First-principles data

We ran PBEsol on the (0001) Co1 Ni2 surface (space group P3̄m1) (d_slab = 6.0 Å) and found that its net magnetic moment is 1.06 μB per atom.

When Al1 Bi2 Fe1 O6 (space group R3) is calculated with PBE (remark: not the ground state), the largest spin moment on one atom is 4.133 μB.

We ran AM05 on pyrite-type PtSb₂ and found that its density of states within about 0.4 eV of the Fermi level is 0.188 states/eV per atom.

When Ge1 Si1 Zr1 (space group F222) is calculated with LDA, the density of states within about 0.4 eV of the Fermi level is 0.356 states/eV per atom.

When Cu substituting for Ni in NiS (space group R-3m) (1 in 14) is calculated with PBE, the density of states within about 0.4 eV of the Fermi level is 0.650 states/eV per atom, the spin polarisation near the Fermi level is 0.42 %, the net spin moment of the cell is 0.297 μB and the largest spin moment on one atom is 0.372 μB.

When the (001) Ba1 S2 surface (space group Cmcm) (d_slab = 6.0 Å) is calculated with RPBE, the calculated smallest direct gap is 2.176 eV.

We ran SevenNet-l3i5 (machine-learned potential) on the (112̄0) Mo1 Nb1 W1 surface (space group P3m1) (d_slab = 6.7 Å) and found that its surface energy is 2.53 J/m².

When a Bi-on-Sn substitution (site 1 of 2) in Ge1 O8 Si1 Sn2 (space group Cmm2) (1 out of 8) is calculated with HSE06, the calculated gap between filled and empty levels is 0.418 eV and the largest spin moment on one atom is 0.143 μB.

When a neutral vacant C site in monoclinic SrC₂ (supercell size: 24 atoms, chemical potential limit: Sr-rich) is calculated with r²SCAN, the formation energy is 2.89 eV.

Experiment gives SiS2 (Ibam) a volume of 24.65 Å³/atom (diffraction). When orthorhombic SiS₂ (space group Ibam) is calculated with PET-OMAD-S+D3(BJ) (machine-learned potential), the volume is 22.2 Å³ per atom.

We ran LDA on the (0001) surface of alpha-B (space group R-3m) (8.3 Å film) (remark: doubtful: it includes the strain energy of another functional's geometry) and found that its surface energy is 4.16 J/m².

Experimentally, undoped ZnSe0.5Te0.5 (alloy, F-43m) has a band gap of 2.3 eV. We ran PBE0@PBE on neutral Te on the Se site in Se1 Te1 Zn2 (space group P4̄m2) (simulation box of 32 atoms) and found that its calculated widest gap near the Fermi level is 2.662 eV and its calculated gap between filled and empty levels is 2.662 eV.

We ran PBEsol on a (110) film of Ag1 Cd1 Li2 (thickness ~9 Å, Hg replacing the outermost Ag atoms) and found that its mean distance to the nearest neighbour is 2.780 Å, its height between the outermost atoms is 7.439 Å and its distance from a replaced site to the nearest atom of the rest of the film is 2.822 Å.

When a sheet of Bi1 Sb1 Sn1 Te4 (space group C2/m) (1-layer) is calculated with PET-MAD-S 1.6 (machine-learned potential) (remark: doubtful: it includes the strain energy of another functional's geometry), the formation energy is -0.22 eV per atom.

When Hf1 P1 Ru1 (space group P31m) is calculated with r²SCAN, the lattice constant a is 6.388 Å and the lattice constant c is 3.780 Å.

When the (110) C1 N1 Ti1 V1 surface (space group P4/mmm) (d_slab = 4.1 Å) is calculated with PBEsol, the surface energy is 1.65 J/m².

When MgPbF4 (space group P4/mmm) is calculated with LDA, the hole mass (harmonic mean over directions) is 1.820 m_e.

When a neutral vacant S site (next to 5 Ga and 1 Sb) in Ga3 S4 Sb1 (space group I4/mmm) (32-atom simulation cell, with respect to the elemental phases) is calculated with PBE (remark: doubtful), the formation energy is 0.30 eV.

When neutral Al on the W site (next to 8 Al and 4 Ni) in Al5 Ni1 W2 (space group P4/mmm) (simulation box of 32 atoms) is calculated with PBE (remark: doubtful), the net spin moment of the cell is 0.001 μB.

When a Bi-on-Sn substitution (next to 4 Ge) in Ge5 Si1 Sn2 (space group R3m) (25% Bi doping) is calculated with r²SCAN, the density of states within about 0.4 eV of the Fermi level is 0.203 states/eV per atom.

When tetragonal HfO₂ is calculated with r²SCAN, the lattice constant a is 3.561 Å and the lattice constant c is 5.173 Å.

We ran revPBE on the (001) FeB-type TiB surface (d_slab = 6.8 Å) and found that its work function is 3.13 eV.

When the (110) Al2 Co1 Ni1 surface (space group P4/mmm) (d_slab = 7.9 Å) is calculated with LDA, the work function is 5.03 eV.

When the (112̄0) Ga1 Hf1 Li1 surface (space group P6̄m2) (d_slab = 6.6 Å) is calculated with PBE, the work function is 3.97 eV.